Computed values

| compound | space group | case | theory | remark | result | experiment |
|---|---|---|---|---|---|---|
| In2Pd5Sc | I4/mmm | - | PBEsol | - | volume 16.2 Å³/atom | - |
| C5FeO5 | C2/c | -1.2% biaxial strain in the (100) plane | HSE06+D3 | - | calculated smallest direct gap 4.925 eV | - |
| Cu2AgSbS4 | I-42m | - | PET-MAD-S 1.6 (machine-learned potential) | - | volume 20.9 Å³/atom | - |
| MnTe | P63/mmc | +2% biaxial strain in the (0001) plane | LDA | - | volume 22.0 Å³/atom | unstrained MnTe (P63/mmc): volume = 24.89 Å³/atom (diffraction) |
| Ti6W5Rh | Immm | - | HSE06 | - | calculated band gap 0.00 eV | - |
| orthorhombic FeS2 | - | +1.2% uniaxial strain along [010] | HSE06 | - | calculated smallest direct gap 2.637 eV | - |
| kyanite (Al2SiO5) | P-1 | -2.4% uniaxial strain along [100] | PBEsol | - | calculated band gap 5.65 eV | unstrained Al2SiO5 (kyanite, P-1): band gap = 9.4 eV (300 K, normal-incidence specular reflectance) |
| Ba3Ge2Si2 | Immm | - | PET-OMat-S (machine-learned potential) | - | formation energy -0.47 eV/atom | - |
| TaInO4 | P1 | - | PBEsol | - | electron effective mass 1.37 m_e | - |
| InCu3AuPd | P3m1 | - | r2SCAN-L | - | density of states within about 0.2 eV of the Fermi level 0.334 states/eV per atom | - |
| Mo2WS5Te | P3m1 | - | rev-vdW-DF2 | - | bulk modulus 55 GPa | - |
| Rh4Ti4Sb3As | P-43m | - | PBEsol | - | hole mass (harmonic mean over directions) 0.669 m_e | - |
| Sn2CuNi8Ag | P3m1 | - | HSE06 | - | volume 12.6 Å³/atom | - |
| Pt7Co | Fm-3m | +2% biaxial strain in the (001) plane | LDA | - | mean in-plane stress, positive in tension 5.794 GPa | - |
| Ni2Co2Fe3Mn3 | P4mm | - | mBEEF | - | density of states within about 0.2 eV of the Fermi level 0.800 states/eV per atom; spin polarisation near the Fermi level -18.24 %; largest spin moment on one atom 3.317 μB | - |
| Sb4SSeTe4 | - | nanosheet | HSE06@PBE | doubtful | electron affinity 3.94 eV | - |
| D019 Co3Mo | - | -3% uniaxial strain along [1-100] | SevenNet-0 (machine-learned potential) | - | volume 11.5 Å³/atom | unstrained Co3Mo (P63/mmc): volume = 11.69 Å³/atom (diffraction) |
| TaVNi2O6 | R3 | - | AM05 | - | magnetic moment 0.18 μB/atom | - |
| Bi2SrO4 | C2/m | at 3 GPa | LDA | - | electron effective mass 0.43 m_e | - |
| CO2-III | Cmce | - | r²SCAN | - | hole mass (harmonic mean over directions) 3.171 m_e | - |
| Co2MgB2 | I4/mmm | - | HSE06 | - | lowest optical phonon at the zone centre (negative if imaginary) 244.8 cm⁻¹ | - |
| Sc2S2Se | Immm | - | HSE06 | - | calculated smallest direct gap 2.620 eV; hole mass (harmonic mean over directions) 0.340 m_e | - |
| LaPtPb2Si | I4mm | +2.4% uniaxial strain along [110], other dimensions held | r²SCAN | - | mean distance to the nearest neighbour 2.732 Å; shortest distance from Pb to its first shell of neighbours 2.806 Å; longest distance from Pb to its first shell of neighbours 2.962 Å | - |
| low cristobalite (SiO2) | - | - | rev-vdW-DF2 | - | calculated smallest direct gap 6.060 eV | SiO2 (P42/mnm): optical gap = 8.75 eV (single crystal, 290 K, optical absorption threshold) |